Calculated properties

## B2 ScIr (Pm-3m, No. 221)
MS2 results
V/N: 16.4 Å3/atom
expt.: volume 16.48 Å³/atom (diffraction)

## t-Te
r²SCAN+D4 results
a-axis lattice constant: 4.512 Å
c-axis lattice parameter: 5.929 Å
expt.: a = 4.457, c = 5.927 Å (trigonal (A8))

## NaNO2 (Imm2)
PBE0 results
isotropic shear modulus: 12.7 GPa
E (polycrystalline average): 32.8 GPa
Poisson's ratio of a randomly oriented polycrystal: 0.292
C11: 32.0 GPa
C12: 18.1 GPa
C13: 12.2 GPa

## Sc5Sn3 (P63/mcm)
r²SCAN+rVV10 results
net magnetic moment μ: 0.00 μ_B/atom

## PtS (P4_2/mmc, No. 131)
PET-OMATPES (a learned potential that was trained on r²SCAN), at its own relaxed structure and not DFT's results
V/N: 18.7 Å3/atom
expt.: volume 18.36 Å³/atom (diffraction)

## Ba2B6O9(OH)4 (P2_1, No. 4)
optB86b-vdW results
enthalpy of formation: -2.39 eV per atom

## rock salt LiBr, at the r²SCAN equilibrium geometry
r²SCAN with independent particles and r²SCAN's gap, at 589 nm results
RI: 1.88
birefringence δ: 0.000
expt.: refractive index 1.784 (at 589 nm, 298 K)

## claudetite (As2O3) (P21/c)
vdW-DF2 results
a-axis lattice constant: 4.715 Å
unit-cell edge length b: 13.460 Å
c-axis lattice parameter: 7.063 Å
β angle: 127.53 °
expt.: a = 4.546, b = 13.001 Å (X-ray diffraction, on the paper's own axes)

## Heusler Ni2HfAl
r²SCAN+D3 results
net magnetic moment μ: 0.00 μ_B/atom

## EuTiO3 (Pm-3m)
RPBE results
C33: 295 GPa
C44: 90.3 GPa
C66: 90.3 GPa
expt.: C44 116.3 GPa (cubic perovskite, single crystal, 288 K, resonant ultrasound spectroscopy)

## palmierite-type Sr3(PO4)2
MS2 results
isotropic shear modulus: 49.1 GPa
E (polycrystalline average): 126 GPa
Poisson's ratio of a randomly oriented polycrystal: 0.280
C11: 158 GPa
C12: 64.9 GPa
C13: 53.9 GPa

## ilmenite FeTiO3 (R-3, No. 148)
DFT-r2SCAN results
Fe spin moment: 3.51 Bohr magnetons
expt.: ordered moment 4 μB (for Fe, approximate, neutron diffraction)

## orthorhombic GeS (Pnma)
vdW-DF2 results
a-axis lattice constant: 11.420 Å
unit-cell edge length b: 3.774 Å
c-axis lattice parameter: 4.728 Å
expt.: a = 10.481, b = 3.646, c = 4.299 Å (diffraction, on the paper's own axes)

## chalcopyrite AgGaSe2 (I-42d)
HSE06+D3 results
static k value: 9.2
expt.: static permittivity 9.05 (in the basal plane, 300 K, infrared)

## Ba2BiInS5 (Cmc2_1, No. 36)
rVV10 results
a-axis lattice constant: 4.221 Å
unit-cell edge length b: 18.546 Å
c-axis lattice parameter: 12.871 Å
expt.: a = 4.253, b = 18.252, c = 12.685 Å (293 K, diffraction, on the paper's own axes)

## CoGa3 (P42/mnm)
RPBE results
Co spin moment: 0.00 Bohr magnetons